First-principles data

formula; space group; system; theory; volume per atom [Å3/atom]; measured
Ni2PdPtFe4; Pmm2; -3% (100) biaxial strain; EAM (force field); 12; -
Ti3Zr3Hf2N8; P2/m; -; vdW-DF-cx; 11; -
V2Sr2Ba2O9; P63/m; -; PBE+U; 16; -
MoLaCaTlO6; F-43m; -; PET-OMat-S (machine-learned potential); 15; -
SnZn8SiGe2; I4/mmm; -; r²SCAN; 18; -
ordered RuGe0.75Si0.25; R3; -1% (11-20) biaxial strain; PET-MAD-S 1.6 (machine-learned potential); 14; -
Sn2TiSrSi2; Amm2; -; GGA-PBEsol; 22; -
V2TiWSi4; Pmm2; -; GGA-PBEsol; 14; -
Ga2La; P6/mmm; -; PW91; 24; volume 23.72 Å³/atom (293 K, diffraction)
Al12CuIr3; Pmm2; -; r²SCAN; 15; -
InAu4Sb; R3; -; GGA-PBEsol; 20; -
Al3Cu3N2F6; P-4m2; 8 GPa; GGA-PBE; 10; -
NbWSe2Te2; P3m1; -3% biaxial strain in the (0001) plane; optB88-vdW; 24; -
ZnMg5O6; Cmmm; -1% (001) biaxial strain; GGA-PBEsol; 9; -
Ti5CN4; R-3m; -2% (11-20) biaxial strain; PET-OMat-S (machine-learned potential); 9; -
tetragonal SrTiO3; I4/mcm; -3% biaxial strain in the (001) plane; AM05+U; 12; unstrained SrTiO3 (I4/mcm): volume 11.84 Å³/atom (diffraction)